| formula | space group | system | observed | functional | remark | result |
|---|---|---|---|---|---|---|
| Cd1 Mg3 Se1 Te3 | Amm2 | - | - | PBEsol+D3(BJ) | - | heat of formation -0.7 eV/atom |
| SrGeO2 | Pmmn | - | - | rSCAN | - | theoretical energy band gap 2.2 eV |
| Ba2LaAgF8 | I4/mmm | - | - | hybrid DFT (HSE06) | - | theoretical energy band gap 5.6 eV |
| Cd1 Mg4 S6 Zn1 | C2/m | - | - | DD-RSH-CAM | - | theoretical min. direct gap 3.215 eV |
| HfMo2SiC4 | P3m1 | - | - | DFT (r2SCAN) | - | ρ_calc 7.259 g/cc; ⟨dNN⟩ 1.981 Å; a 3.419 Å; c-axis lattice parameter 10.09 Å; mean distance d_avg of the 4 nearest atoms from the Hf site 2.166 Å |
| Ba3 Ge2 S8 Sr1 | Pm | - | - | PET-OMat-S (machine-learned potential) | - | lowest zone-centre optic mode frequency (negative when imaginary) -35.04 cm⁻¹ |
| trititanium aluminide | Fmmm | - | Ti3Al (P63/mmc): volume 16.72 Å³/atom (300 K, diffraction) | DFT (r2SCAN) | - | cell volume per atom 17 Å^3/atom |
| strontium orthostannate | Cmce | -3% equibiaxial strain in (100) | - | DFT (r2SCAN) | - | cell volume per atom 14 Å^3/atom |
| MgZrAuAg | F-43m | - | - | hybrid DFT (HSE06) | - | heat of formation -0.4 eV/atom |
| S1 Se1 W1 | R3m | pressurized to 6 GPa | S1 Se1 W1 (alloy, P63/mmc): optical gap 1.77 eV (1 layer, micro-photoluminescence peak) | HSE06+D3(BJ) | - | theoretical min. direct gap 2.387 eV |
| Al3 Ga4 N1 P6 | R3m | - | - | hybrid DFT (HSE06) | - | electron effective mass 0.26 m0 |
| W4TiN5 | P-6m2 | - | - | MACE-MPA-0 (machine-learned potential) | - | C44 126.0 GPa; ν_VRH 0.321; longitudinal wave velocity of the polycrystalline aggregate 6.711 km/s; shear sound speed (polycrystalline) 3.445 km/s; Debye temperature from elastic constants 536.2 K |
| VMn2Zn | P4/mmm | - | - | mBEEF | doubtful | magnetic moment 1.1 μB per atom |
| Ag2 Ge1 S2 Te2 Zn1 | Fmm2 | with the lattice vectors of Ag2ZnSnS2Te2 | - | hybrid DFT (HSE06) | - | theoretical min. direct gap 0.327 eV |
| As1 Be2 Na2 P1 | C2/m | - | - | vdW-DF3-opt1 | - | electron effective mass 0.55 m0 |
| Al2 Ga1 Pt3 Y6 | C2 | - | - | PET-OMat-S (machine-learned potential) | - | cell volume per atom 23 Å^3/atom |